First-principles data

[r2SCAN] Ni3Co2YP3 (Cmcm, #63): volume = 12.7 Å³ per atom
[PBE] Hg5TlCl11 (C2/m, #12): volume = 32.6 Å³ per atom [experiment: volume 27.67 Å³/atom (diffraction)]
[r2SCAN] LaAlGe (lanthanum aluminum germanide) (Cmcm, #63): volume = 23.1 Å³ per atom [experiment: LaAlGe (I41md): volume 23.23 Å³/atom (diffraction)]
[r2SCAN+D4] Nb3LiTe6 (P-3m1, #164): volume = 25.4 Å³ per atom